hybrid DFT (HSE06) run on monoclinic Sc5InN6 [P2/m, No. 10], +2.4% (001) biaxial strain finished: calculated band gap = 1.5 eV
DFT (LDA) run on Hf2Zr3TaN6 [P3m1] finished: calculated band gap = 0.0 eV
r2SCAN+rVV10 run on trigonal In3PAsSb [P3m1, No. 156] finished: calculated band gap = 0.0 eV
optB88-vdW run on monoclinic In5GaSb3As3 [Cm, No. 8] finished: calculated band gap = 0.0 eV
MS2 run on cubic Si4GeC3 [P-43m, No. 215], -3% (001) biaxial strain finished: calculated band gap = 0.0 eV
DFT (PBE) run on monoclinic MgMnOS [Cm, No. 8], uniaxial [100] strain of +3.6% finished: calculated band gap = 0.4 eV
MS2 run on beta-WB [Cmcm], at 10 GPa finished: calculated band gap = 0.0 eV; vs lab value: WB (β, orthorhombic Bf CrB-type, Cmcm) at ambient pressure: band gap 0 eV (metallic, no gap)
HSE06@PBE run on SbTaO4 [Cmmm] finished: calculated band gap = 1.8 eV; vs lab value: SbTaO4 (Pna21): band gap 3.7 eV (powder, diffuse reflectance)
DFT (LDA) run on ordered Hf0.5Zr0.5Se2, 2D sheet, uniaxially strained by +3% along a shortest lattice vector, transverse dimensions unchanged finished: calculated band gap = 0.4 eV
DFT (PBE) run on ordered WSe1.75S0.25, 2D sheet finished: calculated band gap = 1.7 eV
BLYP run on trigonal Cd3HgZn2Te6 [P3m1, No. 156], P = 4.5 GPa finished: calculated band gap = 0.6 eV
PBE0@PBE run on monoclinic ordered W0.5Mo0.5SSe [Cm, No. 8], shear strain of +3.6% between the [010] and [001] directions finished: calculated band gap = 1.9 eV; vs lab value: W0.5Mo0.5SSe (alloy, P63/mmc): optical gap 1.74 eV (nanostructure, UV-Vis absorbance)